crystal & space group & system & method & remark & result & observed \\
\hline
tantalum niobium germanide (TaNbGe₄) & C2/m & (110) slab, 9.4 Å slab & DFT-PBEsol & - & N(E) within ~0.2 eV of EF 0.560 states/eV per atom & - \\
niobium tungsten selenide (Nb₃WSe₈) & - & V(Se)[0] (site 3 of 4) in a sheet, pure-element reservoirs, 36-atom supercell & DFT-r2SCAN & - & defect formation energy 2.05 eV & - \\
bismuth copper oxide (Bi₂CuO₄) & I4/mmm & (100) slab, 7.8 Å slab & r²SCAN+SOC & - & workfunction 5.10 eV & Bi2CuO4 (P4/ncc): work function 5.79 eV (film, UPS secondary-electron cutoff) \\
lanthanum bismuth iron oxide (LaBiFe₂O₆) & R32 & - & DFT-HSE06 & doubtful: it includes the strain energy of another functional's geometry & enthalpy of formation -2.03 eV per atom & - \\
vanadium selenide (VSe₅) & Cmcm & two-dimensional (2D) nanosheet, thickness 1 layer & DFT (LDA) & - & workfunction 4.59 eV & - \\
CsCo2S2 & I4/mmm & (100) surface, 3.7 Å film & PBEsol+DMFT & - & theoretical bandgap energy 0.00 eV & - \\
zirconium titanium carbide (ZrTi₂C₃) & I4/mmm & - & DFT-PBEsol & - & N(E) within ~0.4 eV of EF 0.160 states/eV per atom & - \\
silver aluminum oxide (AgAlO₂) & Pna2₁ & H(O) (2-fold site), on 1 of 16 sublattice sites & DFT-HSE06 & - & theoretical maximum bandgap in the neighbourhood of the Fermi energy 2.429 eV; theoretical electronic gap between occupied and empty levels 0.000 eV & undoped AgAlO2 (orthorhombic β, Pna21): band gap 2.95 eV \\
Ni2GaSi & P4/mmm & Zn substituting for Ni, 1 in 16 & DFT (LDA) & - & N(E) within ~0.4 eV of EF 0.280 states/eV per atom & - \\
CaB2C2 & I4/mcm & (100) surface, 5.3 Å film & revTPSS & - & electron affinity 2.77 eV & - \\
francium rubidium lutetium fluoride (Fr₂RbLuF₆) & Fm3̄m & - & DFT-HSE06 & - & theoretical maximum bandgap in the neighbourhood of the Fermi energy 7.686 eV; theoretical electronic gap between occupied and empty levels 7.686 eV & - \\
K₄I₃Cl & Pm3̄m & - & PET-OMAD-S (machine-learned potential) & - & volume 40.3 Å³ per atom & - \\